Simulation summary

Q: What does GW (G₀W₀@PBE) give for t-hafnium(IV) oxide (+1.5% uniaxial strain along [001])?
A: The computed band-gap energy is 6.3 eV.
When unstrained HfO2 (monoclinic, P21/c) is measured, the band gap is 5.7 eV.

Task: estimate the DFT-r2SCAN result for TiSi2O6 (C222, no. 21) (remark: doubtful).
Answer: effective mass of electrons 3.67 m₀

Task: estimate the PET-MAD-S 1.6 (machine-learned potential) result for TaSiC2 (P63mc, no. 186).
Answer: GH 109.8 GPa, isotropic Young's modulus in the Voigt–Reuss–Hill (VRH) scheme 280.1 GPa, single-crystal elastic constant C11 367.8 GPa, single-crystal elastic constant C12 91.89 GPa, single-crystal elastic constant C13 131.0 GPa and single-crystal elastic constant C33 438.4 GPa

Task: estimate the PBE+D3(BJ) result for trigonal Te (P3121).
Answer: single-crystal elastic constant C44 47.12 GPa, VRH Poisson's ratio 0.231, vL (polycrystal) 3.210 km/s, transverse sound velocity vt of the polycrystalline aggregate 1.898 km/s and Debye temperature from elastic constants 197.0 K
Experiment gives it a C44 of 31.4 GPa (trigonal, adiabatic), a Poisson's ratio of 0.33 (hexagonal), a longitudinal speed of sound of 2610 m/s (hexagonal, 293 K), a transverse speed of sound of 1.41 km/s (polycrystal, 98% dense, ultrasonic pulse-echo) and a Debye temperature of 153 K (low-temperature value).

Q: What does PBE0 give for HfZr2TiS8 (P-4m2, no. 115)?
A: The computed band-gap energy is 1.9 eV.

Task: estimate the DFT-PBEsol result for MgCuPI (Pmm2, no. 25).
Answer: computed band-gap energy 0.0 eV

Q: What does DFT-r2SCAN give for CoP (P-6m2)?
A: The density of electronic states g(E) within roughly 0.2 eV on either side of the Fermi level is 0.710 states/eV per atom, the avg. Fermi velocity vF is 3.925 10⁵ m/s and the ΔE relative to Pnma is 265.5 meV/atom.

Task: estimate the DFT-HSE06 result for GaScN2 (P3m1, no. 156) (on the lattice of GaAlN2).
Answer: computed band-gap energy 4.4 eV

Task: estimate the DFT-PBE result for HfWC2 (P4/mmm).
Answer: mean atomic volume 11 Å³/atom

Task: estimate the MACE-MPA-0 (machine-learned potential) result for HfTi3Si4 (P21/m, no. 11) (-1.5% biaxial strain in the (001) plane).
Answer: mean atomic volume 15 Å³/atom

Q: What does PET-OMAD-S (machine-learned potential) give for TaVN2 (P-6, no. 174) (-2% biaxial strain in the (0001) plane)?
A: The mean atomic volume is 10 Å³/atom.

Q: What does DFT-PBEsol give for Lu4PdGe8 (Pmm2, no. 25) (at 2.5 GPa)?
A: The distance from palladium to the furthest atom in its first coordination sphere is 2.504 Å and the ΔV/V0 is -2.624 %.

Task: estimate the PBE+U result for Ba2VO3F (P4/nmm, no. 129).
Answer: mean atomic volume 16 Å³/atom

Q: What does DFT-PBE give for sodium indate (NaInO2) (R-3m, no. 166) (remark: doubtful)?
A: The harmonic mean of the directional hole effective masses is 1.583 m₀.

Task: estimate the PET-OMat-S (machine-learned potential) result for Co5Ag6Cu (P3m1, no. 156).
Answer: mean atomic volume 15 Å³/atom

Task: estimate the PBE0 result for cubic barium metatitanate (Pm-3m, no. 221).
Answer: computed minimum direct energy gap 4.017 eV
As measured, it has a band gap of 3.41 eV (thermal gap from high-temperature equilibrium conductivity (above 600 C), conductivity minimum vs PO2).

Q: What does rigid-ion Morse (force field) give for MgZn3O4 (Cm, no. 8)?
A: The mean atomic volume is 12 Å³/atom.

Q: What does DFT (LDA) give for CaPbZr2O6 (Pmm2, no. 25) (at 2.5 GPa) (remark: doubtful)?
A: The harmonic mean of the directional hole effective masses is 2.183 m₀.

Q: What does DFT-r2SCAN give for AlB2N3 (P63mc) (+0.5% biaxial strain in the (0001) plane)?
A: The computed minimum direct energy gap is 5.686 eV.

Task: estimate the PET-OMat-S (machine-learned potential) result for NbAlCoNi (Pmmm, no. 47).
Answer: lowest optical phonon frequency at Γ (imaginary shown as negative) -58.14 cm^-1

Q: What does vdW-DF give for Li3Sn2Bi2 (C2/m, no. 12)?
A: The density of electronic states g(E) within roughly 0.2 eV on either side of the Fermi level is 0.408 states/eV per atom.

Q: What does CHGNet 0.3.0 (machine-learned potential) give for SnSiO4 (Cmmm, no. 65) (+1% biaxial strain in the (001) plane)?
A: The lowest optical phonon frequency at Γ (imaginary shown as negative) is 123.2 cm^-1.

Q: What does DFT-PBEsol give for GeIn2S2Te2 (Imm2)?
A: The heat of formation is -0.2 eV per atom.

Task: estimate the DFT-PBEsol result for hexagonal diamond elemental silicon (P63/mmc, no. 194).
Answer: GH 60.42 GPa, isotropic Young's modulus in the Voigt–Reuss–Hill (VRH) scheme 149.2 GPa, single-crystal elastic constant C11 185.0 GPa, single-crystal elastic constant C12 54.61 GPa and single-crystal elastic constant C13 38.50 GPa
When Si (Fd-3m) is measured, the shear modulus is 68.1 GPa (isotropic-solid value). When Si (phase not stated) is measured, the Young's modulus is 164 GPa (polycrystal, indentation modulus, as-grown fluidized-bed granules, nanoindentation).

Task: estimate the DFT-PBE result for copper monoxide (CuO) (P42/mmc, no. 131) (at 4 GPa).
Answer: mean atomic volume 11 Å³/atom
In the lab, CuO (C2/c) at ambient pressure shows a volume of 10.11 Å³/atom (diffraction).

Task: estimate the PW91 result for a nanosheet of In2NCl.
Answer: electron affinity χ 4.7 eV

Q: What does r2SCAN+rVV10 give for HfZrSe4 (C2/m)?
A: The computed minimum direct energy gap is 0.671 eV.

Q: What does DFT-PBEsol give for Ba3NAs (Pm-3m) (+0.5% uniaxial strain along [111])?
A: The strain energy Es is 0.114 meV/atom and the σ (uniaxial, tension positive) is 0.300 GPa.

Task: estimate the DFT-PBEsol result for Li6CoSn2 (P-62m) (remark: doubtful).
Answer: density of electronic states g(E) within roughly 0.2 eV on either side of the Fermi level 0.621 states/eV per atom

Task: estimate the SevenNet-0 (machine-learned potential) result for ScInN2 (R-3m) (-2.25% uniaxial strain along [0001]).
Answer: mean atomic volume 12 Å³/atom

Task: estimate the DFT-PBEsol result for LaRu3Si2 (P6/mmm, no. 191) (-1.6% biaxial strain in the (0001) plane).
Answer: unit-cell edge length a 5.535 Å, lattice constant c 3.636 Å, ρ 8.576 g/cm^3, average nearest-neighbor distance 2.550 Å, minimum first-shell distance around Ru 2.420 Å and distance from ruthenium to the furthest atom in its first coordination sphere 2.420 Å
In experiments on unstrained LaRu3Si2 (P6/mmm), a = 5.676, c = 3.558 Å (powder XRD at room temperature).

Q: What does MACE-MPA-0 (machine-learned potential) give for SnSi5Ge6 (Cm, no. 8)?
A: The GH is 35.72 GPa, the isotropic Young's modulus in the Voigt–Reuss–Hill (VRH) scheme is 91.43 GPa, the VRH Poisson's ratio is 0.280, the empirically estimated Vickers hardness is 5.394 GPa, the vL (polycrystal) is 5.259 km/s and the transverse sound velocity vt of the polycrystalline aggregate is 2.908 km/s.